Calculated properties

Compound & Symmetry & System & Method & Remark & Result & experimental value \\
\hline
orthorhombic Hf$_{3}$Cr$_{2}$FeAu$_{3}$Si$_{6}$ & No. 22 & - & GGA-PBEsol & - & net magnetic moment μ 0.3 μB/atom & - \\
tetragonal LaPd$_{2}$Al$_{4}$Si & No. 129 & neutral vacancy on the Pd sublattice (8-fold site), supercell size: 32 atoms, reference: pure elements & HSE06 & doubtful: it includes the strain energy of another functional's geometry & E$_{f}$ 3.4 eV & - \\
tetragonal ZrGa$_{2}$Al & No. 119 & neutral Ga-on-Al antisite defect, supercell size: 36 atoms, reference: pure elements & HSE06 & doubtful: it includes the strain energy of another functional's geometry & E$_{f}$ 0.1 eV & - \\
MgInF5 & C2/c & neutral F vacancy (site 1 of 3), 28-atom cell & GGA-PBEsol & - & total magnetization of the cell 0.982 μ_B & - \\
monoclinic ordered HfS$_{1.4}$Se$_{0.6}$ & No. 8 & sheet, layer count 2 & HISS & - & calculated energy band gap 2.0 eV & - \\
monoclinic ordered Hg$_{0.2}$Mg$_{0.8}$Se$_{0.2}$Te$_{0.8}$ & No. 8 & - & GGA-PBEsol & - & V/N 32 Å³/atom & - \\
orthorhombic ordered Rb$_{0.5}$Li$_{0.5}$Br & No. 71 & neutral vacancy on the Li sublattice, calculated in a cell of 40 atoms & PBEsol+SOC & - & total magnetization of the cell 0.987 μ_B; largest local spin magnetic moment μ$_{spin}$ 0.310 μ_B; max. abs. orbital moment on a single atom 0.052 μ_B & - \\
FeNi2 & P-62m & (10-10) surface, 17.6 Å film & HSE06 & - & calculated energy band gap 0.0 eV & - \\
SrCaMg5Ag & Pm & - & LAK & doubtful: it includes the strain energy of another functional's geometry & formation energy 0.0 eV per atom & - \\
orthorhombic Ba$_{2}$HgP$_{2}$ & No. 36 & - & MACE-MPA-0 (machine-learned potential) & - & formation energy -0.8 eV per atom & - \\
trigonal EuCd$_{2}$Sb$_{2}$ & No. 164 & - & HSE06 & doubtful & calculated energy band gap 0.3 eV & band gap = 0.52 eV (4 K, infrared transmission edge) \\
tetragonal SrTiO$_{3}$ & - & substitutional Sc on the Ti site, 1 out of 8 & r²SCAN & doubtful: the moment doesn't fit the electron count, so bands are partly filled on this k-mesh & total magnetization of the cell 0.627 μ_B; largest local spin magnetic moment μ$_{spin}$ 0.036 μ_B & - \\
orthorhombic Ru$_{5}$PdGa$_{6}$(001) slab & No. 71 & 12.7 Å thick film & HSE06 & - & electron work function 4.8 eV & - \\
tetragonal TiSiO$_{4}$ & No. 109 & - & AM05 & - & reciprocal of the direction-averaged inverse hole effective mass 1.547 m0 & - \\
tetragonal Co$_{3}$Se$_{4}$ & No. 141 & substitutional P on the Se site, 1 out of 16 & SCAN+rVV10 & - & DOS within ~0.4 eV of E$_{F}$ 0.718 states/eV per atom & - \\
orthorhombic YVO$_{3}$(100) slab & No. 62 & 5.6 Å thick film & HSE06 & - & largest local spin magnetic moment μ$_{spin}$ 1.548 μ_B & - \\